First-principles data

W2Pt4Sb (P4/mmm, tetragonal) by r²SCAN → magnetic moment 0.00 μB per atom
Ba2SrWO6 (C2/m, monoclinic) by PBE0 → magnetic moment 0.00 μB per atom
ZrPd2 (P3112, trigonal), spin polarisation off by GGA-PBE → formation energy -0.73 eV per atom
CaFe2AsP (P4/mmm, tetragonal) by GGA-PBEsol → magnetic moment 0.00 μB per atom
WOs3 (P63/mmc, hexagonal) by GGA-PBE → density 21.27 g/cm³, energy above competing phases 26 meV/atom, cohesive energy 8.43 eV/atom, states at Fermi level 0.64 per eV per atom
Sr2SiS4 (P21, monoclinic) by r2SCAN+rVV10 → magnetic moment 0.00 μB per atom
SnSe2 (I-42d) by HSE → magnetic moment 0.00 μB per atom
LiSnN (P63mc) by HSE → calculated band gap 1.39 eV
Eu3Ga2P4 (C2/c) by r²SCAN → volume 23.5 Å³ per atom; vs experiment: volume = 24.00 Å³/atom (90 K, diffraction)
Fe2UO6 (P-31m, trigonal) by r2SCAN+U → calculated band gap 1.67 eV
Mg2Ni3O8 (R-3m, rhombohedral), spin polarisation off by r2SCAN+U → density 4.35 g/cm³
Ti5Cu3As6 (P-3m1) by r²SCAN → magnetic moment 0.00 μB per atom
HfIr (Cmcm, orthorhombic) by r²SCAN → formation energy -1.00 eV per atom; vs experiment: HfIr (phase not stated): formation enthalpy = -196.1 kJ/mol, or -1.016 eV/atom (crystal structure not reported)
Fe2B7 (C2/m, monoclinic) by r²SCAN (remark: the magnetic order is undecided) → magnetic moment 0.12 μB per atom
RbCuF4 (I4/mcm, tetragonal) by r²SCAN → formation energy -2.20 eV per atom
K2TlLa3Se6 (C2/m, monoclinic) by r2SCAN+rVV10 → calculated least direct gap 2.61 eV
β-copper gallium oxide by r²SCAN → magnetic moment 0.00 μB per atom
manganese(III) fluoride (MnF3) (R-3m, rhombohedral) by r2SCAN+U → largest atomic moment 3.11 μB, magnetisation 0.00 T, lead of parallel spins over the best other order -14 meV per magnetic atom; vs experiment: MnF3 (monoclinic, C2/c): ordered moment = 4 μB (for Mn, neutron diffraction)
B-type dysprosia by the Hubbard-I limit (on PBEsol, with multiplets scaled to measurement) → f ion's valence in the Hubbard-I limit 3, energy to bring an electron from the filled bands into the f shell, in the Hubbard-I limit 5.8 eV
cubic barium calcium tungstate by GGA-PBE → density 6.51 g/cm³, energy above competing phases -54 meV/atom, cohesive energy 6.09 eV/atom
LiTeO2Br (P21/m, monoclinic) by r2SCAN+rVV10 → density 4.80 g/cm³, energy above competing phases -7 meV/atom, cohesive energy 3.64 eV/atom
CuVF7 (C2/m, monoclinic) by r2SCAN+U → largest atomic moment 0.72 μB, magnetisation 0.00 T, lead of parallel spins over the best other order -92 meV per magnetic atom
Tl2PbCdSe4 (I222, orthorhombic) by r2SCAN+rVV10 → density 8.25 g/cm³, energy above competing phases 72 meV/atom, cohesive energy 2.96 eV/atom
CaLaTiMoO6 (Pc) by r²SCAN → largest atomic moment 1.43 μB, magnetisation 0.00 T, lead of parallel spins over the best other order -68 meV per magnetic atom